Computed values

[r²SCAN] WNbSiGe (Pmm2): formation energy per atom = -0.1 eV per atom
[HSE06@PBE] GaAlAs2 (P3m1), +3.6% biaxial strain in the (0001) plane: calculated Eg = 1.1 eV
[PBE] monoclinic NaLiTaNbO6 (C2) (remark: without LO-TO splitting): highest phonon wavenumber at q = 0 (without LO–TO splitting) = 746 1/cm
[PBE] δ-NbN, at 9 GPa: total DOS at the Fermi energy = 0.468 states/eV per atom, average vF = 8.516 10⁵ m/s, modulus of rigidity (Hill average) = 146.9 GPa, VRH-averaged elastic modulus E = 386.4 GPa, C11 = 748.1 GPa, C12 = 148.8 GPa; vs expt.: NbN (Fm-3m) at ambient pressure: shear modulus 165 GPa (Voigt average of elastic constants measured by neutron scattering), C11 608 GPa (295 K, neutron scattering), C12 134 GPa (295 K, neutron scattering); NbN (cubic, Fm-3m) at ambient pressure: Young's modulus 360 GPa (298 K)
[PBEsol] WC-type WN, +3% biaxial strain in the (0001) plane, other dimensions held: mean NN distance = 2.222 Å, d_min(W–first shell) = 2.222 Å, longest W bond length in the first coordination shell = 2.222 Å
[PBEsol] cubic Cs2AgScF6 (Fm-3m): bulk modulus B0 = 49 GPa
[LDA] cubic CaFeH3 (Pm-3m): formation energy per atom = -0.5 eV per atom
[PET-OMat-S+D3(BJ) (machine-learned potential)] B-Nb2O5 (C2/c), +1.6% uniaxial strain along [010]: V/N = 12 Å³/atom; vs expt.: unstrained Nb2O5 (C2/c): volume 11.91 Å³/atom (diffraction)
[PBEsol] WNb3 (Pmma): mean density of states in a window of roughly ±0.2 eV centred on EF = 1.047 states/eV per atom, modulus of rigidity (Hill average) = 44.29 GPa, VRH-averaged elastic modulus E = 124.2 GPa
[PBEsol] Pb2HfTiO6 (R3m), +1% biaxial strain in the (11-20) plane: lattice parameter along the a axis = 5.712 Å, lattice parameter c = 14.21 Å, crystal density = 9.222 g/cm³, mean NN distance = 2.057 Å, d_min(Hf–first shell) = 2.002 Å, longest Hf bond length in the first coordination shell = 2.181 Å
[PBEsol] tetragonal BaSr2Zr3O9 (P4/mmm): calculated smallest direct gap = 3.476 eV
[LDA] PbSiGe2 (P-4m2), +1.2% uniaxial strain along [100]: V/N = 25 Å³/atom
[PBEsol] orthorhombic ZrIrSi (Pnma), on the lattice of TaIrSi: mean NN distance = 2.482 Å, average of the 15 shortest interatomic distances from the Zr site = 2.945 Å
[PET-OMAD-S (machine-learned potential)] CdHgMg2Se4 (Pmm2), +3% shear strain between [010] and [100] (remark: without LO-TO splitting): highest phonon wavenumber at q = 0 (without LO–TO splitting) = 276 1/cm
[PBE] rhombohedral Mg2SnGeO6 (R3) (remark: doubtful): directional harmonic mean hole mass ⟨1/mh*⟩⁻¹ = 2.266 m₀
[LDA] GeBi2Sb2Te7 (P3m1) (remark: doubtful: the gap is so narrow that the bands may be inverted): conduction-band effective mass = 0.10 m₀
[PBE0@PBE] trigonal GaAl2N3 (P3m1): calculated Eg = 4.9 eV; vs expt.: GaAl2N3 (alloy, P63mc): band gap 4.87 eV (film, optical transmittance and reflectance)
[PBEsol] CuFe5Se6 (P-3m1): lattice parameter along the a axis = 3.670 Å, lattice parameter c = 15.13 Å, crystal density = 7.684 g/cm³, mean NN distance = 2.432 Å, d_min(Cu–first shell) = 2.576 Å, longest Cu bond length in the first coordination shell = 2.647 Å
[SevenNet-l3i5 (machine-learned potential)] cubic SnSiO4 (F-43m): formation energy per atom = -2.0 eV per atom
[HSE03] rhombohedral ScGaAl2O6 (R32), R32 order with 25% unlike pairs (remark: doubtful: it includes the strain energy of another functional's geometry): energy relative to the ordered R3 structure = 11.29 meV per atom
[GW (G0W0@PBE)] tetragonal Mg2SSe (P-4m2), +1.6% uniaxial strain along [001], other dimensions held: calculated Eg = 4.2 eV
[PBE] monoclinic Ba2BiPbS6 (C2/m): average of the 2 shortest interatomic distances from the S site = 2.699 Å
[PET-OMat-S (machine-learned potential)] trigonal Cd3Mg3S5Te (P3m1): modulus of rigidity (Hill average) = 16.57 GPa, VRH-averaged elastic modulus E = 44.65 GPa, C11 = 70.89 GPa, C12 = 39.70 GPa, C13 = 34.12 GPa, C33 = 81.67 GPa
[revPBE] monoclinic Co2Ni2VSi3 (Pm): calculated Eg = 0.0 eV